Calculated properties

| Crystal | Symmetry | Functional | Remark | Result | observed |
|---|---|---|---|---|---|
| tetragonal V5Ge3 (vanadium germanide) | I4/mcm | LDA | - | lattice constant a 9.384 Å; lattice constant c 4.732 Å | a = 9.55, c = 4.83 Å (W5Si3 type) |
| monoclinic CaV2O6 (calcium vanadium oxide) | C2/m | r2SCAN | - | lattice constant a 10.120 Å; lattice constant c 7.128 Å; cell angle β 103.48 degrees | a = 10.063, b = 3.674, c = 7.04 Å (powder, synchrotron X-ray diffraction, on the paper's own axes) |
| T′-Nd2CuO4 | I4/mmm | r2SCAN | - | lattice constant a 3.949 Å; lattice constant c 12.269 Å | a = 3.934 Å (T', single crystal) |
| orthorhombic BiMn2O5 (bismuth manganese oxide) | Pbam | rev-vdW-DF2 | - | lattice constant a 7.491 Å; lattice constant b 8.595 Å; lattice constant c 5.732 Å | a = 7.53, b = 8.528, c = 5.754 Å (orthorhombic Pbam, phase P1 (magnetic ground state), 10 K, synchrotron powder XRD, on the paper's own axes) |
| cubic double perovskite Ba2MgWO6 | - | PBE+U | - | lattice constant a 8.180 Å | a = 8.101 Å (single crystal, 100 K, single-crystal X-ray diffraction) |
| cubic Ru2TiGe (ruthenium titanium germanide) | Fm-3m | PBE+D3 | - | lattice constant a 6.018 Å | a = 6.034 Å (polycrystal, 300 K, powder X-ray diffraction) |
| RbY(TeO3)2 | Pnma | BLYP | - | lattice constant a 14.394 Å; lattice constant b 6.143 Å; lattice constant c 9.366 Å | a = 13.728, b = 6.041, c = 8.632 Å (298 K, diffraction, on the paper's own axes) |
| demicheleite-(Br) (BiSBr) | Pnma | RPBE | it relaxed far from the starting structure | lattice constant a 9.649 Å; lattice constant b 4.199 Å; lattice constant c 12.629 Å | a = 8.155, b = 4.064, c = 9.86 Å (powder X-ray diffraction, on the paper's own axes) |
| B2 CsI | - | RPBE | - | lattice constant a 4.869 Å | a = 4.562 Å (CsCl structure, x-ray diffraction) |
| D022 TaAl3 | I4/mmm | PBEsol | - | lattice constant a 3.830 Å; lattice constant c 8.501 Å | a = 3.84 Å (tI8) |
| PbF2 | Fm-3m | r2SCAN0 | - | lattice constant a 5.903 Å | a = 5.94 Å |
| β-AgI | - | PBEsol | - | lattice constant a 4.562 Å; lattice constant c 7.450 Å | a = 4.58, c = 7.49 Å (hexagonal, X-ray diffraction) |
| cubic perovskite RbCaF3 | - | PBE+D3 | - | lattice constant a 4.477 Å | a = 4.452 Å |
| tetragonal LuAu2 intermetallic | I4/mmm | r2SCAN+D4 | - | lattice constant a 3.637 Å; lattice constant c 8.883 Å | a = 3.623, c = 8.875 Å (MoSi2 type) |
| zircon GdVO4 | - | PBE | - | lattice constant a 7.278 Å; lattice constant c 6.370 Å | a = 7.211, c = 6.35 Å (zircon type, X-ray diffraction) |
| tetragonal BaMn2As2 (barium manganese arsenide) | I4/mmm | optB86b-vdW | - | lattice constant a 4.052 Å; lattice constant c 13.173 Å | a = 4.169, c = 13.473 Å (tetragonal ThCr2Si2-type, single crystal, 293 K, single-crystal x-ray diffraction) |
| trigonal Ba3NiTa2O9 (barium nickel tantalum oxide) | P-3m1 | HSE06 | - | lattice constant a 5.754 Å; lattice constant c 7.081 Å | a = 5.755, c = 7.075 Å (1:2 ordered hexagonal perovskite) |
| PdGa | P213 | BLYP | - | lattice constant a 5.097 Å | a = 4.88 Å (FeSi type (B20)) |
| monoclinic I6 Te1 Tl2 | P21/c | BLYP | it relaxed far from the starting structure | lattice constant a 8.538 Å; lattice constant b 9.273 Å; lattice constant c 15.722 Å; cell angle β 121.54 degrees | a = 7.765, b = 8.174, c = 13.756 Å (X-ray powder diffraction, on the paper's own axes) |
| orthorhombic Re2P (rhenium phosphide) | Pnma | vdW-DF-cx | - | lattice constant a 5.538 Å; lattice constant b 2.935 Å; lattice constant c 10.031 Å | a = 5.54, b = 2.939, c = 10.04 Å (diffraction, on the paper's own axes) |
| rhombohedral CrF3 (chromium fluoride) | R-3c | vdW-DF-cx | - | lattice constant a 4.892 Å; lattice constant c 13.322 Å | a = 4.98, c = 13.22 Å (trigonal) |
| orthorhombic As1 Na1 Se2 | Pbca | B3LYP | - | lattice constant a 6.005 Å; lattice constant b 25.510 Å; lattice constant c 12.308 Å | a = 5.83, b = 24.27, c = 11.82 Å (diffraction, on the paper's own axes) |
| luberoite (Pt5Se4) | - | r2SCAN+D3 | - | lattice constant a 6.596 Å; lattice constant b 4.620 Å; lattice constant c 11.145 Å; cell angle β 101.57 degrees | a = 6.584, b = 4.602, c = 11.1 Å (single crystal, X-ray diffraction, on the paper's own axes) |
| InSb2Se4Br | C2/m | BEEF-vdW | - | lattice constant a 21.682 Å; lattice constant b 4.092 Å; lattice constant c 12.594 Å; cell angle β 119.62 degrees | a = 20.772, b = 4.002, c = 11.939 Å (293 K, X-ray diffraction, on the paper's own axes) |